Simulation summary

Ge3SnZr2O9 (Cmmm) (at 12 GPa) was studied in GGA-PBEsol, where its electron band mass equals 0.36 m_0.
CoPt2Ni2Si4 (P3m1) (-1% uniaxial strain along [0001]) was studied in GGA-PBEsol, where its theoretical band gap equals 0.00 eV.
Ca2BiTaO6 (I4/m) was studied in LDA, where its crystal density equals 6.945 g/cm³, its mean nearest-neighbour distance equals 2.088 Å, its unit cell dimension a equals 5.697 Å, its lattice parameter c equals 8.341 Å and its average Ca-site bond length (8 nearest neighbors) equals 2.655 Å.
Within PBEsol+D3(BJ), GaAl2N3 (Immm) (-0.8% uniaxial strain along [100]) is found to have an electron band mass of 0.38 m_0.
Within GGA-PBEsol, a sheet of Bi2SbAsSe3Te3 (-2% biaxial strain in its plane) (remark: doubtful) is found to have a direction-averaged hole mass m_h (harmonic mean) of 0.471 m_0.
beta-silicon carbide (-3% uniaxial strain along [110]) was studied in SevenNet-l3i5 (machine-learned potential), where its elastic strain energy equals 9.695 meV atom⁻¹ and its σ_uniaxial (tensile > 0) equals -9.819 GPa.
Within LDA, Hg3Zn5S8 (Pm) (+3% uniaxial strain along [010], other dimensions held) (remark: doubtful) is found to have an elastic strain energy of 5.734 meV atom⁻¹.
Within PBE+U, LiV2F7 (C2/c) is found to have a largest local spin magnetic moment μ_spin of 1.910 μ_B.
Pb4SSeTe2 (P2/m) was studied in PET-OMat-S (machine-learned potential), where its bulk modulus equals 43 GPa.
Within GGA-PBE, SrHfNi2Sb4 (P4mm) (at 2 GPa) is found to have a unit cell dimension a of 4.339 Å, a lattice parameter c of 9.505 Å, a crystal density of 8.078 g/cm³, a mean nearest-neighbour distance of 2.808 Å and an average Ni-site bond length (4 nearest neighbors) of 2.543 Å.
Within PET-MAD-S 1.6 (machine-learned potential), palladium silicide (P-62m) (-2.4% uniaxial strain along [1-100]) is found to have a V/N of 14.1 Å^3/atom. In the lab, unstrained Pd2Si (P-62m) shows a volume of 13.94 Å³/atom (diffraction).
LaGdO2Se (P3m1) was studied in HSE, where its magnetization M equals 1.40 μB per atom.
Within PBE+U, Li2Fe2SeO6 (C2/m) is found to have a unit cell dimension a of 5.265 Å, a b-axis length of 9.095 Å, a lattice parameter c of 5.229 Å and a β (conventional cell) of 108.8 degrees.
Within LDA, Ge4SSe2Te (Pm) is found to have an electron band mass of 0.19 m_0.
Hf3Zr2C2N3 (Cm) (-3% biaxial strain in the (100) plane) was studied in LAK, where its theoretical band gap equals 0.00 eV.
Within r2SCAN+SOC, CuAu-ordered Ga2PAs (P-4m2) is found to have a theoretical smallest valence-to-conduction band gap at the same k-point of 1.476 eV. In the lab, GaP0.5As0.5 (alloy, F-43m) shows a smallest direct gap of 2.04 eV (polycrystal, 1e+17 carriers per cm³, 300 K, electroreflectance).
Within GGA-PBE, Si9Ge3N16 (P1) (remark: doubtful) is found to have a direction-averaged hole mass m_h (harmonic mean) of 1.495 m_0.
Within GW (G0W0@PBE), Ba2ZrTiO6 (Fm-3m) (+3% uniaxial strain along [001], other dimensions held) is found to have a theoretical smallest valence-to-conduction band gap at the same k-point of 3.704 eV.
Within GGA-PBE, Rb5LiS6 (Amm2) is found to have a crystal density of 2.484 g/cm³, a mean nearest-neighbour distance of 2.649 Å, a unit cell dimension a of 6.141 Å, a b-axis length of 15.79 Å, a lattice parameter c of 8.640 Å and an average Rb-site bond length (6 nearest neighbors) of 3.373 Å.
orthorhombic SiS2 (Ibam) (at 2 GPa) was studied in PBE+D3(BJ), where its static ε_r equals 6.3.
Within GGA-PBEsol, RuCo3Si8 (C2/m) (remark: doubtful: it includes the strain energy of another functional's geometry) is found to have a ΔH_f of -0.49 eV per atom.
Within HSE06@PBE, Al3NO3 (R-3m) (on the lattice of Ga3NO3) is found to have a theoretical band gap of 4.44 eV.
Within rVV10, GeSc2Se2Te2 (R3m) (remark: without LO-TO splitting) is found to have a highest Γ-point phonon frequency of 249 cm⁻¹.
W4SeTe7 (Pm) was studied in optB88-vdW (remark: doubtful: it includes the strain energy of another functional's geometry), where its ΔH_f equals -0.09 eV per atom.
GaAl3As4 (Amm2) (-3% uniaxial strain along [100]) was studied in r2SCAN+D3(BJ)-ATM, where its static ε_r equals 10.8.
Within GGA-PBEsol, FeF3 (Pm-3m) (-0.8% biaxial strain in the (001) plane) is found to have a largest local spin magnetic moment μ_spin of 3.885 μ_B, an elastic strain energy of 1.871 meV atom⁻¹ and a ⟨σ_∥⟩ (tension positive) of -2.355 GPa. Experimentally, unstrained FeF3 (pyrochlore, Fd-3m) has an ordered moment of 3.32 μB (for Fe, neutron diffraction).
CsCd4P3 (R-3m) was studied in r²SCAN, where its bulk modulus equals 44 GPa.
VNbO4 (P-4m2) was studied in GGA-PBEsol, where its crystal density equals 5.865 g/cm³, its mean nearest-neighbour distance equals 1.960 Å, its unit cell dimension a equals 3.418 Å, its lattice parameter c equals 5.037 Å and its average V-site bond length (4 nearest neighbors) equals 1.968 Å.
Within optB88-vdW, Nb5C6 (P63/mcm) (remark: doubtful: it includes the strain energy of another functional's geometry) is found to have a ΔH_f of -0.18 eV per atom.
Within GGA-PBEsol, a 2D sheet of tantalum(IV) sulfide is found to have an E_vac − E_F of 5.09 eV.
Within GGA-PBEsol, Ge3Si3N8 (Pm) (-1% biaxial strain in the (100) plane) is found to have a maximum distance from N to its first-shell neighbors of 1.850 Å and a strain along the (100) plane normal of 0.819 %.
Within Tersoff (force field), GeSi5 (C2/m) (-0.5% uniaxial strain along [001]) is found to have an elastic strain energy of 0.265 meV atom⁻¹ and a σ_uniaxial (tensile > 0) of -0.834 GPa.